{"formula": "VPd3", "sg": "Fmmm", "case": "+1% biaxial strain in the (001) plane", "xc": "DFT-PBEsol", "calculated band gap [eV]": 0.0}
{"formula": "Pd2TeSeO6", "sg": "Cm", "case": "-1% uniaxial strain along [010]", "xc": "GW (G0W0@HSE06)", "calculated band gap [eV]": 3.0}
{"formula": "Na2PdCl6", "sg": "R-3", "xc": "MN12-SX", "calculated band gap [eV]": 2.7}
{"formula": "β-cesium lead bromide", "case": "-2% uniaxial strain along [001]", "xc": "r2SCAN+D3(BJ)", "calculated band gap [eV]": 2.2}
{"formula": "MnIn2S2Se2", "sg": "C2", "case": "spins parallel", "xc": "HSE03", "calculated band gap [eV]": 1.7}
{"formula": "ZnGaSnBi3", "sg": "Imm2", "case": "on the lattice of ZnGaSnSb3", "xc": "DFT-r2SCAN", "calculated band gap [eV]": 0.0}
{"formula": "FeAu7", "sg": "I4/mmm", "xc": "HSE12s", "calculated band gap [eV]": 0.0}
{"formula": "WIrNi2", "sg": "I4/mmm", "xc": "DFT-r2SCAN", "calculated band gap [eV]": 0.0}
{"formula": "gamma-glycine (C2H5NO2)", "xc": "PBEsol+D3(BJ)", "calculated band gap [eV]": 5.0, "experimental value": "optical gap = 4.86 eV (UV-vis transmission)"}
{"formula": "NaScTe2", "sg": "P6_3/mmc", "xc": "GW (G0W0@HSE06)", "calculated band gap [eV]": 1.8, "experimental value": "NaScTe2 (R-3m): band gap = 1.2 eV (powder, optical absorption)"}
{"formula": "ordered Al0.25In0.75Br3", "sg": "C2", "case": "+1.6% biaxial strain in the (100) plane", "xc": "HSE06+D3", "calculated band gap [eV]": 3.8}
{"formula": "MgTe", "sg": "Fm-3m", "xc": "DFT-PBEsol", "calculated band gap [eV]": 0.4, "experimental value": "MgTe (F-43m): band gap = 3.6 eV"}
{"formula": "YGa", "sg": "Cmcm", "case": "-1% uniaxial strain along [100]", "xc": "DFT-HSE06", "calculated band gap [eV]": 0.0}
{"formula": "Al2STe2", "sg": "Imm2", "xc": "DD-r2SCANH", "calculated band gap [eV]": 3.6}
{"formula": "NiGaF5", "sg": "Immm", "case": "on the lattice of ZnGaF5", "xc": "PBEsol+U", "calculated band gap [eV]": 3.7}
{"formula": "ordered Hf0.5Ti0.5TaSeTe3", "sg": "P1", "xc": "HSE06+D3(BJ)", "calculated band gap [eV]": 0.0}